Simulation summary

Calculations on BaB$_{3}$C$_{3}$ clathrate with DFT-PBE yield a formation energy of 0.3 eV per atom.
With DFT-PBE, we obtain for Mg$_{2}$Sb$_{2}$O$_{5}$ [C2/c] a volume of 19 Å³ per atom.
With DFT-r2SCAN, we obtain for Ba$_{4}$SnTeS$_{4}$ [I4/mmm] a net magnetic moment of 0.0 μB per atom.
Calculations on K$_{2}$CuRhBr$_{6}$ [Fm-3m] with DFT-HSE06 yield a calculated least direct gap of 1.47 eV.
Calculations on CuI (cuprous iodide) [P4/nmm] with r²SCAN+rVV10 yield a formation energy of -0.2 eV per atom. As measured, CuI (F-43m) has a formation enthalpy of -67.8 kJ/mol (298.15 K).
With DFT-HSE06, we obtain for Rb$_{2}$NaTlF$_{6}$ [Fm-3m] a net magnetic moment of 0.0 μB per atom.
Calculations on O3-NaRuO$_{2}$ with r²SCAN+rVV10 (remark: the magnetic order is undecided) yield a net magnetic moment of 0.2 μB per atom.
With DD-RSH-CAM with spin-orbit coupling, we obtain for B2 caesium hydride a calculated excess of the least direct gap over the band gap by DD-RSH-CAM of 0.00 eV.
With DFT-r2SCAN, we obtain for Na$_{3}$Mn$_{2}$Sn$_{2}$ [P6/mmm] a volume of 40 Å³ per atom.
With DFT-HSE06, we obtain for Ag$_{3}$NbO$_{4}$ [P2/c] a calculated band gap of 1.8 eV.
Calculations on Pd$_{2}$Al$_{2}$Si [P-3m1] with DFT-r2SCAN yield a net magnetic moment of 0.0 μB per atom.
With DFT-HSE06, we obtain for ZrS$_{2}$ (zirconium disulphide) [P4$_{2}$/nmc] a calculated least direct gap of 3.21 eV.
With DFT-r2SCAN, we obtain for GdMg5Pt2 [Immm] a volume of 21 Å³ per atom.
With r²SCAN+rVV10, we obtain for YbF$_{2}$ (ytterbium difluoride) [Fm-3m] a net magnetic moment of 0.0 μB per atom.
Calculations on V$_{2}$O$_{3}$(OH) [Pm] with r²SCAN+rVV10 yield a formation energy of -2.4 eV per atom.
With DFT-r2SCAN, we obtain for LuMnSi [Pnma] a largest atomic moment of 3.49 μB, a magnetisation of 0.00 T, a size of the spin polarisation at Fermi level of 0.0 % and a lead of parallel spins over the best other order of -123 meV per magnetic atom. In experiments on it, the ordered moment is 2.18 μB (for Mn, 2 K, neutron diffraction).